First-principles data

C4H7BrClNS2 (Cc), pressurized to 0.5 GPa; HSE06+D3; distance from H to its farthest first-shell neighbor: 1.094 Å; relative volume change: -3.810 %
TaNb4Ru5 (P2/m), uniaxial strain ∥ [001]: +2.4%; revTPSS; DOS near EF (about ±0.2 eV): 0.670 states/eV per atom
FeBiO4 (I41/a), pressurized to 6 GPa; r²SCAN+rVV10; total magnetic moment per atom: 0.52 μB per atom
Al4SiGeS10 (P1); DFT-HSE06 (remark: doubtful: it includes the strain energy of another functional's geometry); ΔEf: -0.85 eV per atom
Ge8H19AlCl2N2 (P21); rVV10 (remark: without LO-TO splitting); ω_max(Γ): 2118 1/cm
Zr6FeIn5 (Immm); PET-OMat-S (machine-learned potential); ΔEf: -0.24 eV per atom
Co5Ni3 (Cmmm), uniaxial strain ∥ [100]: +0.75%; DFT-r2SCAN; DOS near EF (about ±0.2 eV): 0.857 states/eV per atom; spin polarization near the Fermi level: -70.08 %; largest on-site spin moment: 1.935 Bohr magnetons; strain energy: 0.092 meV atom⁻¹; uniaxial stress (+ tensile, − compressive): 0.519 GPa
Zr4Co3NiSi4 (Pm), under +0.75% shear between [010] and [001]; vdW-DF-cx; DOS near EF (about ±0.4 eV): 0.698 states/eV per atom
MgHg4S2Se3 (R3m), -2.25% biaxial strain in the (0001) plane; DFT-PBEsol; atomic volume: 26.3 Å³ per atom
BaSr3Sc2O6 (C2); DFT-PBEsol; ΔEf: -2.76 eV per atom
Y6Ag4AlGa (C2/m), +2.4% biaxial strain in the (010) plane; DFT-r2SCAN; atomic volume: 24.3 Å³ per atom
L21 FeCo2Ga, pressurized to 1.5 GPa; WC; total magnetic moment per atom: 1.25 μB per atom; vs experimental value: FeCo2Ga (Fm-3m) at ambient pressure: saturation moment per atom = 1.292 μB
CrRu2ZnN (P4/mmm); DFT-PBEsol (remark: doubtful); polycrystalline shear wave velocity: 3.763 km/s; Debye temperature from elastic constants: 544.7 K
Na2MgSnS4 (I-42m); BLYP+D3; atomic volume: 23.3 Å³ per atom
LaAg2Ga2 (I4/mmm); DFT-PBEsol; ΔEf: -0.45 eV per atom
NiAs-type BaO (P63/mmc), biaxial ε∥ = -2.4%, (11-20) plane; DFT-PBEsol; median optical transition energy E_med: 7.391 eV; strain energy: 9.775 meV atom⁻¹; mean biaxial stress (tension positive): -3.117 GPa
Cu4Ge2TeSSe4 (Cm), -2% biaxial strain in the (010) plane; DFT-HSE06; unit-cell edge length a: 6.743 Å; b lattice parameter: 12.03 Å; unit-cell parameter c: 12.80 Å; crystallographic density Dx: 5.598 g/cm3; mean nearest-neighbour distance: 2.358 Å; distance from tellurium to the closest atom in its first coordination shell: 2.527 Å
KCuPS4 (I-4); DFT-r2SCAN; total magnetic moment per atom: 0.14 μB per atom
CaCu3O4 (Pm-3n); DFT-r2SCAN; power reflection coefficient at 589 nm: 27.12 %; refractive index n (λ = 589 nm): 1.685; absorption index k at 589 nm: 1.428; refractive index n (λ = 193 nm): 1.291; absorption index k at 193 nm: 1.059
C5H8F4N2O (C2/c); r²SCAN+rVV10; atomic volume: 8.5 Å³ per atom; vs experimental value: volume = 9.04 Å³/atom (93 K, diffraction)
SiTe (Cmc21), +1.5% [001] uniaxial strain, lateral dimensions fixed; DFT-HSE06; calculated energy gap: 0.77 eV; vs experimental value: unstrained SiTe (amorphous): optical gap = 1.24 eV (mobility edge to mobility edge transition, pump-probe reflectivity)
NbAu3 (Pmmn); DFT-PBEsol; ΔEf: -0.12 eV per atom
Bi2Se3 (R-3); DFT-HSE06; calculated minimum direct energy gap: 1.305 eV; vs experimental value: Bi2Se3 (R-3m): band gap = 0.29 eV
Fe6SnSi (P4/mmm), uniaxial strain ∥ [110]: +2.4%; DFT-PBEsol; atomic volume: 11.9 Å³ per atom